First-principles data

K4AuCl3 [Pm-3m] by DFT-LDA -> effective mass of electrons 0.60 m_0
Cu2Al2SeSTe2 [C2] by GGA-PBEsol -> mean atomic volume 23.0 Å^3/atom
Sc2AsBi [P63/mmc], at 1.5 GPa by HSE06 hybrid DFT -> density of states within about 0.2 eV of the Fermi energy 0.174 states/eV per atom
K3Ag2AuF6 [C2/m] by HSE06 hybrid DFT -> mean atomic volume 22.8 Å^3/atom
LaGaAl [P-6m2] by GGA-PBEsol -> lowest Γ-point phonon frequency excluding acoustic modes (imaginary reported as negative) 79.14 cm-1, ρab (phonon-limited, 300 K) 34.82 micro-ohm cm, phonon-limited resistivity along the c axis at 300 K 80.06 micro-ohm cm, EPC constant λ 0.497, electronic mean free path at T = 300 K 4.464 nm
Cu3SbS4 [P-43m], uniaxial strain ∥ [111]: +1.2% by HSE06 hybrid DFT -> mean atomic volume 19.8 Å^3/atom; vs experiment: unstrained Cu3SbS4 (I-42m): volume 19.49 Å³/atom (diffraction)
ordered HgS0.75Te0.25 [R3m] by r2SCAN meta-GGA -> lowest Γ-point phonon frequency excluding acoustic modes (imaginary reported as negative) 13.38 cm-1
Ca4PNBr2 [P2/m] by r2SCAN meta-GGA -> mean atomic volume 23.8 Å^3/atom
NiPt5Fe2 [I4/mmm] by r2SCAN+rVV10 -> density of states within about 0.2 eV of the Fermi energy 0.638 states/eV per atom, spin polarisation in the vicinity of the Fermi level -38.59 %, largest on-site spin moment 3.525 μ_B
Ge by PET-MAD-S 1.6 (machine-learned potential) -> direction-averaged lattice contribution to the thermal conductivity at 300 K 47.52 W/m-K, isotopically pure lattice thermal conductivity κ_pure at 300 K, averaged over x, y and z 52.28 W/m-K; vs experiment: thermal conductivity 58.6 W/(m K) (diamond)
YZrF6 [Fm-3m], at the lattice parameters of ScZrF6 by r2SCAN meta-GGA -> density of states within about 0.2 eV of the Fermi energy 0.721 states/eV per atom
Au2ZnSiTe4 [I-42m] by r2SCAN meta-GGA -> calculated band gap 0.00 eV
InSb, uniaxial strain ∥ [110]: +1.2% by GAM -> lowest Γ-point phonon frequency excluding acoustic modes (imaginary reported as negative) 151.8 cm-1
AgCuC2 [C2/m] by DFT-LDA -> density of states within about 0.2 eV of the Fermi energy 0.344 states/eV per atom, Fermi velocity averaged over the Fermi surface 6.312 10⁵ m/s
ZrW2Mo5 [I4/mmm] by HSE06 hybrid DFT -> density of states within about 0.2 eV of the Fermi energy 0.412 states/eV per atom, VRH shear modulus G 117.4 GPa, E_VRH 306.4 GPa, elastic stiffness c11 404.3 GPa, elastic stiffness c12 234.5 GPa, elastic stiffness c13 151.5 GPa
Mg2Pd3Sn [P-3m1] by HSE12 -> calculated band gap 0.00 eV
AgCu5 [Pmmm] by r2SCAN meta-GGA -> lowest Γ-point phonon frequency excluding acoustic modes (imaginary reported as negative) 80.99 cm-1
Sr2Fe2OS2F2 [I4/mmm] by HSE12 -> lowest Γ-point phonon frequency excluding acoustic modes (imaginary reported as negative) 79.28 cm-1
KLi5H4At2 [C222] by optB88-vdW -> effective mass of electrons 0.68 m_0
Ba2Sr2As2O [I4/mmm] by r2SCAN meta-GGA -> formation energy -1.89 eV atom⁻¹
VTa3CN3 [P3m1], at the lattice parameters of VW3CN3 by GGA-PBEsol -> ρab (phonon-limited, 300 K) 15.95 micro-ohm cm, phonon-limited resistivity along the c axis at 300 K 124.3 micro-ohm cm, EPC constant λ 0.249, electronic mean free path at T = 300 K 7.122 nm
CsInTe2 [I-4m2] by WC -> mean atomic volume 39.0 Å^3/atom; vs experiment: CsInTe2 (C2/c): volume 42.56 Å³/atom (293 K, diffraction)
La2Sc [Cmcm] by rev-vdW-DF2 -> density of states within about 0.4 eV of the Fermi energy 1.653 states/eV per atom
KNaAg2Se2 [P-3m1] by GGA-PBEsol -> lowest Γ-point phonon frequency excluding acoustic modes (imaginary reported as negative) 45.40 cm-1
Mo2IrNi [P4/mmm] by PET-OMat-S (machine-learned potential) -> B0 267 GPa
NaNbTe2 [P-6m2] by WC+SOC (remark: doubtful: the gap is so narrow that the bands may be inverted) -> harmonic mean of the directional hole effective masses 0.499 m_0
Cu2HgSiSTe2Se [Cm], +1.2% shear strain between [001] and [010] by GGA-PBEsol -> lowest Γ-point phonon frequency excluding acoustic modes (imaginary reported as negative) 23.01 cm-1
HfIrCuAl [Imm2] by r2SCAN meta-GGA -> a-axis lattice constant 4.424 Å, unit-cell edge length b 4.426 Å, lattice parameter c 6.243 Å, calculated density 12.53 g/cc, mean nearest-neighbor separation 2.706 Å, mean bond length at the Ir site for 8-fold coordination 2.708 Å
SrZrO2S [P4mm] by PBEsol on HSE06 bands + spin-orbit coupling -> directionally averaged electron mobility at 300 K 43.17 cm² V⁻¹ s⁻¹, basal-plane component of the electron mobility tensor at 300 K 17.92 cm² V⁻¹ s⁻¹, μe,∥c (300 K) 93.66 cm² V⁻¹ s⁻¹
CsTlSe [C2/m] by HSE06 hybrid DFT -> calculated minimum direct band gap 2.233 eV
CuSbTe2 [Pnma] by r2SCAN meta-GGA (remark: doubtful) -> effective mass of electrons 0.34 m_0
HgZn7S4Se4 [P3m1] by PET-OMat-S (machine-learned potential) (remark: without LO-TO splitting) -> highest phonon wavenumber at q = 0 (without LO–TO splitting) 315 cm-1